Q: What does r²SCAN+rVV10 give for C$_{13}$H$_{15}$F$_3$N$_2$OS (P2$_1$)?
A: The electron effective mass m* is 27.00 mₑ.

Q: What does r²SCAN+U give for Ba$_2$AcUO$_6$ (P2$_1$/c)?
A: The net magnetization is 0.064 T.

Task: estimate the DFT (r2SCAN) result for CdO (R3m).
Answer: average volume of cadmium atoms by Bader partitioning 17.7 Å3 and average volume of oxygen atoms by Bader partitioning 14.9 Å3

Q: What does DFT (r2SCAN) give for Ca4MgZnIn2 (R-3m)?
A: The unscreened free-carrier plasma energy ħω_p is 4.11 eV, the lowest bulk plasmon energy is 10.41 eV, the plasmonic quality factor −ε$_1$/ε$_2$ at 633 nm is 0.02, the solar absorptance of an opaque sample is 37 %, the T$_{vis}$ of a 10 nm film is 26 % and the spectral width of the indefinite-permittivity range is 0.00 eV.

Task: estimate the r²SCAN+U result for SrHgNiF$_6$ (P$\bar{3}$1c).
Answer: mean atoms-in-molecules (AIM) charge on Sr 1.75 e, mean atoms-in-molecules (AIM) charge on Hg 1.32 e, mean atoms-in-molecules (AIM) charge on Ni 1.49 e and mean atoms-in-molecules (AIM) charge on F -0.76 e

Q: What does DFT (r2SCAN) give for Gd$_2$Si$_2$O$_7$ (P4$_1$2$_1$2)?
A: The average volume of gadolinium atoms by Bader partitioning is 14.2 Å3, the average volume of silicon atoms by Bader partitioning is 2.9 Å3 and the average volume of oxygen atoms by Bader partitioning is 14.9 Å3.

Q: What does DFT (r2SCAN) give for Y$_2$Cu$_3$AuAl$_4$ (P$\bar{4}$m2)?
A: The spectral width of the indefinite-permittivity range is 0.00 eV and the interband ε$_2$ averaged over 800–2500 nm is 31.

Task: estimate the DFT (r2SCAN) result for Pd$_8$In$_2$Se (Immm).
Answer: palladium 4d occupation number per atom 9.3, band center ε_4d − E$_F$ of occupied Pd states -2.71 eV, indium 5s occupation number per atom 1.1, band center ε_5s − E$_F$ of occupied In states -6.24 eV, indium 5p occupation number per atom 2.0 and band center ε_5p − E$_F$ of occupied In states -3.56 eV

Q: What does hybrid DFT (HSE06) give for coesite (SiO$_2$)?
A: The computed minimum vertical gap between the valence and conduction bands is 7.90 eV and the computed E$_g$^SOC is 7.71 eV.
Experiment gives SiO2 (P42/mnm) an optical gap of 8.75 eV (single crystal, 290 K, optical absorption threshold). Experiment gives SiO2 (phase not stated) a band gap of 9.0 eV (indirect).

Q: What does DFT (r2SCAN) give for HfIrPtZn (F$\bar{4}$3m)?
A: The electronic density of states at the Fermi level N(E$_F$) is 0.51 per eV per atom.

Task: estimate the DFT (r2SCAN) result for ZrRuRhZn (Pmmm).
Answer: L* value 77, CIE a* -4, CIE b* 0.00 and CIELAB chroma 4

Q: What does DFT (r2SCAN) give for Sr$_2$Ni$_2$Ir (C2/c)?
A: The optical dielectric constant (real part, 633 nm) is 0.09 and the ε″(633 nm) is 14.